Calculated properties

Crystal & Space group & expt. & Method & Remark & Longitudinal sound velocity v$_{l}$ (polycrystalline) [km/s] & Transverse acoustic velocity v$_{T}$ in polycrystalline form [km/s] & Debye temperature (elastic) [K] \\
\hline
Mg$_{2}$Ag$_{6}$B & #225 & - & PET-MAD-S 1.6 (machine-learned potential) & - & 3.559 & 1.130 & 149.8 \\
Sr$_{5}$CaGa$_{4}$As$_{8}$ & #5 & - & DFT-PBEsol & - & 4.186 & 2.390 & 267.5 \\
Hf$_{3}$CN$_{2}$ & #71 & - & DFT-PBEsol & - & 6.187 & 3.708 & 538.2 \\
HfPtCu$_{4}$ & #216 & - & PET-OMat-S (machine-learned potential) & - & 4.383 & 2.217 & 310.6 \\
In5Al3P8 & Cm & - & DFT-PBEsol & - & 5.523 & 3.019 & 350.6 \\
BaSr$_{2}$CaSe$_{4}$ & #65 & - & DFT-PBEsol & - & 4.214 & 2.449 & 260.8 \\
TaW3Mo2 & Cmm2 & - & DFT-PBEsol & - & 5.351 & 2.834 & 375.6 \\
CaNiPt$_{2}$Al$_{2}$ & #65 & - & DFT-PBEsol & - & 5.129 & 2.911 & 379.2 \\
Y$_{3}$LuAg$_{2}$O$_{4}$ & #38 & - & DFT-PBEsol & - & 4.421 & 2.308 & 296.7 \\
Mg$_{2}$ZnCdSe$_{4}$ & #8 & - & DFT-PBEsol & - & 4.135 & 1.985 & 225.4 \\
AlGa$_{3}$Te$_{6}$ & #1 & - & DFT-r2SCAN & - & 3.063 & 1.811 & 187.3 \\
MnRhCoSi & F-43m & - & MACE-MPA-0 (machine-learned potential) & - & 6.034 & 2.903 & 419.9 \\
TiGeN$_{2}$O & #9 & - & DFT-PBEsol & - & 6.133 & 3.276 & 437.8 \\
Mg2CdHgSSe3 & Amm2 & - & SG4 & - & 3.768 & 1.712 & 193.2 \\
Ba$_{6}$Sr$_{2}$CaZn$_{3}$ & #35 & - & DFT-PBEsol & doubtful: it relaxed to a cell whose proportions differ from the given one's by over 8% & 2.624 & 1.595 & 151.7 \\
strontium disilicide (SrSi$_{2}$) & #164 & SrSi2 (P4332): Debye temperature = 380 K (polycrystal, from elastic constants, quoted from Hashimoto et al.) & DFT-PBEsol & - & 5.507 & 3.179 & 371.0 \\
TaHfWMo & #216 & - & PET-OMAD-S (machine-learned potential) & - & 3.935 & 1.622 & 212.3 \\
BaCaMg$_{6}$La$_{4}$ & #139 & - & DFT-HSE06 & - & 3.798 & 2.232 & 229.1 \\
Ga2PN & Cm & - & DFT-r2SCAN & - & 6.583 & 3.791 & 502.7 \\
cubic strontium difluoride & #225 & longitudinal speed of sound = 5.228 km/s (260 K, Hill average of single-crystal elastic constants), transverse speed of sound = 2.852 km/s (260 K, Hill average of single-crystal elastic constants), Debye temperature = 378 K (cubic, single crystal) & PET-OMAD-S (machine-learned potential) & - & 5.267 & 2.848 & 376.3 \\
ZnCd$_{2}$Ge$_{3}$As$_{6}$ & #5 & - & DFT-PBEsol & - & 4.200 & 2.182 & 251.5 \\
Rb$_{2}$CaMgF$_{6}$ & #225 & - & SevenNet-0+D3(BJ) (machine-learned potential) & - & 5.280 & 3.037 & 401.4 \\
IrRhAl$_{4}$ & #12 & - & DFT-PBEsol & - & 6.383 & 3.694 & 507.4 \\
In2Al3P5 & Imm2 & - & DFT-PBEsol & - & 6.154 & 3.383 & 399.2 \\
Ti2MoWGe4Si4 & C222 & - & DFT-HSE06 & - & 6.547 & 3.974 & 536.5 \\
BaSrMg$_{4}$In$_{2}$Ga$_{2}$ & #38 & - & DFT-PBEsol & - & 4.141 & 2.446 & 271.6 \\
Mn$_{2}$GaGe & #107 & - & DFT-PBEsol & - & 6.185 & 3.628 & 508.2 \\
GaInB$_{3}$As$_{5}$ & #8 & - & MACE-MPA-0 (machine-learned potential) & - & 4.665 & 2.375 & 301.4 \\
In$_{3}$GaTeSeS$_{2}$ & #6 & - & DFT-PBEsol & doubtful: it relaxed to a cell whose proportions differ from the given one's by over 8% & 3.298 & 1.914 & 216.6 \\
CoAg$_{4}$Sn & #12 & - & DFT-PBEsol & - & 3.890 & 1.669 & 220.4 \\
AlPtCu$_{4}$ & #216 & - & EAM (force field) & - & 4.520 & 2.358 & 335.1 \\
RuGe & #221 & - & DFT (LDA) & - & 5.803 & 2.821 & 399.1 \\